Simulation summary

According to optB86b-vdW, titanium digermanide(0 1 0) surface (No. 71) (3.5 Å slab) (remark: doubtful) has a vacuum work function of 4.85 eV. At the PBEsol level, CaPd$_{2}$Si$_{2}$(1 0 0) surface (No. 139) (6.2 Å slab) shows a vacuum work function of 3.99 eV. According to PBE+D3, Bi substituting for Te (site 2 of 3) in a sheet of Sb4Se3Te3 (16.7% Bi) (remark: doubtful) has a vacuum work function of 4.83 eV. At the LDA level, a thin film exposing the (001) face of AlCu (around 13 Å in thickness, indices relative to the ordered structure's axes, outermost Cu exchanged for Au) shows a vacuum work function of 4.97 eV. According to PBEsol, a thin film exposing the (001) face of CoPt (approximately 9 Å in thickness, {10-10}-oriented in the parent hexagonal frame, silicon in place of the outermost platinum) has a vacuum work function of 5.06 eV. At the WC level, CoAg(11$\bar{2}$0) surface (No. 166) (6.8 Å slab) shows a vacuum work function of 4.08 eV. According to r2SCAN, a thin film exposing the (001) face of ordered W$_{0.5}$Mo$_{0.5}$ (~13 Å slab cut parallel to {110} of the cubic parent structure, with Re occupying the outermost Mo sites) has a vacuum work function of 4.94 eV. According to PBEsol, delta-tungsten mononitride(11$\bar{2}$0) surface (8.5 Å slab) has a vacuum work function of 4.56 eV. In the lab, WN (phase not stated) shows a work function of 5 eV (capacitor top electrode material). According to PBE, the (100) surface of CoNiSi4 (C2/m) (12.4 Å film) has a vacuum work function of 4.93 eV. According to PBE, the (11-20) surface of TaC (P63mc) (5.1 Å film) has a vacuum work function of 4.06 eV. In the lab, TaC (Fm-3m) shows a work function of 4.38 eV. According to PBEsol, CuAl$_{3}$(1 1 1) surface (No. 221) (4.5 Å slab) has a vacuum work function of 4.31 eV. At the r2SCAN level, fluorite-type nickel disilicide(1 1 0) surface (7.7 Å slab) shows a vacuum work function of 4.63 eV. Experiment gives NiSi2 (Fm-3m) a work function of 5.03 eV. At the PBEsol level, iron orthoniobate(1 0 0) surface (No. 65) (6.5 Å slab) (remark: not the ground state) shows a vacuum work function of 5.93 eV. According to optB86b-vdW, the (010) surface of W2Si3Ge (Amm2) (4.6 Å film) has a vacuum work function of 4.76 eV. According to vdW-DF-cx, a freestanding sheet of HfSeTe (No. 156) (4-layer stack) (remark: doubtful) has a vacuum work function of 4.99 eV. At the PBEsol level, Si$_{3}$CSn$_{2}$(0 1 0) surface (No. 44) (5.9 Å slab) shows a vacuum work function of 4.68 eV.